Simulation summary

At the HSEsol level, 1T-titanium diselenide shows a C33 of 28.2 GPa, a C44 of 10.9 GPa and a C66 of 46.9 GPa. Measurements on it find a C33 of 39 GPa, a C44 of 14.3 GPa (trigonal, single crystal, inelastic neutron scattering) and a C66 of 39 GPa (trigonal, single crystal, inelastic neutron scattering).